{"compound": "KScHf2O6", "space_group": "Pmm2", "method": "r²SCAN", "volume [Å³ per atom]": 14.0}
{"compound": "Co2NiP2O8", "space_group": "#14", "method": "PBE+U", "lattice constant a [Å]": 5.993, "lattice constant b [Å]": 4.771, "lattice constant c [Å]": 10.32, "β of the conventional cell [°]": 90.70}
{"compound": "GaAl2PAs2", "space_group": "#156", "method": "PET-MAD-S 1.6 (machine-learned potential)", "volume [Å³ per atom]": 22.0}
{"compound": "InB2As3", "space_group": "#187", "system": "under 4 GPa pressure", "method": "PBE+D3(BJ)", "volume [Å³ per atom]": 17.1}
{"compound": "Zr3GeSn2", "space_group": "#8", "method": "DFT-LDA", "formation energy [eV per atom]": -0.52}
{"compound": "4H-SiC", "system": "biaxially strained by -2.4% in the (0001) plane, cell otherwise fixed", "observed": "unstrained SiC (4H, P63mc): hole mass = 1 m_e (300 K)", "method": "GGA-PBE", "hole mass (harmonic mean over directions) [m_e]": 0.734, "energy relative to the unstrained cell [meV/atom]": 25.10, "mean in-plane stress, positive in tension [GPa]": -15.80}
{"compound": "Au3Fe", "space_group": "#12", "method": "EAM (force field)", "bulk modulus [GPa]": 176}
{"compound": "ordered Hf0.5Zr0.5O2", "space_group": "#115", "system": "-3% biaxial strain parallel to (001)", "method": "PET-OMat-S (machine-learned potential)", "volume [Å³ per atom]": 10.9}
{"compound": "KNaMg2As2", "space_group": "#99", "system": "biaxially strained by +3% in the (100) plane, cell otherwise fixed", "method": "GGA-PBE", "electron effective mass [electron masses]": 0.11}
{"compound": "Cd2SnGeO6", "space_group": "#146", "method": "SevenNet-l3i5 (machine-learned potential)", "elastic constant C44 [GPa]": 25.83, "Poisson's ratio (Hill average)": 0.359, "longitudinal speed of sound in a polycrystal [km/s]": 5.327, "transverse speed of sound in a polycrystal [km/s]": 2.501, "elastic Debye temperature [K]": 358.9}
{"compound": "Cu3TaSe2Te2", "space_group": "Cmm2", "method": "GGA-PBEsol", "lattice constant a [Å]": 8.022, "lattice constant b [Å]": 8.241, "lattice constant c [Å]": 5.717, "density [g/cm³]": 6.896, "mean distance to the nearest neighbour [Å]": 2.470}
{"compound": "Al3BP2As2", "space_group": "Pmm2", "method": "SevenNet-0 (machine-learned potential)", "volume [Å³ per atom]": 19.4}
{"compound": "CaHI", "system": "two-dimensional (2D) nanosheet, keeping the CaHBr lattice", "method": "PBE0@PBE", "ionization energy [eV]": 7.00}
{"compound": "InGa2N3", "space_group": "#8", "system": "-1% [010] uniaxial strain", "method": "PW91", "energy relative to the unstrained cell [meV/atom]": 0.857, "uniaxial stress, positive in tension [GPa]": -2.040}
{"compound": "bcc Fe", "observed": "shear modulus = 82 GPa (polycrystal, electrolytic), Young's modulus = 211 GPa (bcc), C11 = 237 GPa (α, single crystal), C12 = 135.44 GPa (single crystal, 300 K), C44 = 112 GPa (bcc, single crystal, 298 K), Poisson's ratio = 0.28 (welded)", "method": "MEAM (force field)", "shear modulus (Hill average) [GPa]": 86.21, "Young's modulus (Hill average) [GPa]": 221.9, "elastic constant C11 [GPa]": 242.4, "elastic constant C12 [GPa]": 139.0, "elastic constant C44 [GPa]": 121.5, "Poisson's ratio (Hill average)": 0.287}
{"compound": "La2TiO5", "space_group": "Pnma", "system": "-1% biaxial strain in the (010) plane", "observed": "unstrained La2TiO5 (Pnma): volume = 15.46 Å³/atom (293 K, diffraction)", "method": "SevenNet-0 (machine-learned potential)", "volume [Å³ per atom]": 15.6}